Simulation summary

DFT (PBEsol) gives Cu3SbTe4 (space group P-43m) a density of states within about 0.2 eV of the Fermi level of 0.539 states/eV per atom, a shear modulus (Hill average) of 21.81 GPa, a Young's modulus (Hill average) of 57.55 GPa, an elastic constant C11 of 79.51 GPa, an elastic constant C12 of 39.81 GPa and an elastic constant C44 of 23.23 GPa. DFT (PBEsol) predicts that ZnBeS2 (space group P3m1) has a lowest optical phonon at the zone centre (negative if imaginary) of 107.4 cm⁻¹, a mean lattice thermal conductivity at 300 K of 30.19 W/(m K), a lattice thermal conductivity across the c axis at 300 K of 32.94 W/(m K), a lattice thermal conductivity along the c axis at 300 K of 24.71 W/(m K), a mean lattice thermal conductivity at 300 K with a single isotope of each element of 32.58 W/(m K) and a mean electronic relative permittivity of 5.704. DFT (PBEsol) predicts that NaCl-type LiI (under biaxial strain of +1.5% in the (001) plane, other dimensions fixed) has an electron effective mass of 0.28 m_e. PBE+D3(BJ) gives CuAu-ordered Ga0.5Al0.5N (space group P-4m2) a hole mass (harmonic mean over directions) of 0.517 m_e. r2SCAN meta-GGA predicts that breithauptite (NiSb) (space group P63/mmc) has a volume of 17.1 Å³/atom. Measurements on NiSb (P63/mmc) find a volume of 17.28 Å³/atom (diffraction). r2SCAN meta-GGA gives chalcopyrite AlLiTe2 an electron effective mass of 0.38 m_e. MACE-MPA-0 (machine-learned potential) gives GaP a volume of 20.9 Å³/atom. Experimentally, it has a volume of 20.24 Å³/atom (diffraction). DFT (PBE) gives AlBP2 (space group R3m) (-1% (11-20) biaxial strain) a volume of 16.2 Å³/atom. DFT (PBEsol) gives ZnSn2O3 (space group P-3m1) a volume of 13.6 Å³/atom. DFT (PBEsol) gives CuAl2-type CuIn2 (space group I4/mcm) a density of 8.495 g/cm³, a mean distance to the nearest neighbour of 2.741 Å, a lattice constant a of 6.625 Å, a lattice constant c of 5.223 Å and a mean distance from the Cu site to its 10 nearest neighbours of 2.767 Å. DFT (PBEsol) gives AgBaSF (space group P4/nmm) an electron effective mass of 0.35 m_e. DFT (PBEsol) predicts that Al2CGe (space group P63/mmc) has a bulk modulus of 125 GPa. TPSS gives AlBAs2 (space group R3m) (5 GPa) a volume of 17.6 Å³/atom. DFT (PBEsol) gives Al3Cu (space group R-3m) an elastic Debye temperature of 421.2 K. DFT (PBEsol) predicts that W2RhTa (space group P4/mmm) (remark: doubtful: the cell is unstable against strain in DFT) has an elastic constant C11 of 271.5 GPa, an elastic constant C12 of 371.0 GPa, an elastic constant C13 of 230.2 GPa, an elastic constant C33 of 320.4 GPa and an elastic constant C44 of 93.68 GPa. SCAN gives TaZrCN (space group P4/mmm) (remark: doubtful: it includes the strain energy of another functional's geometry) a formation energy of -1.22 eV/atom.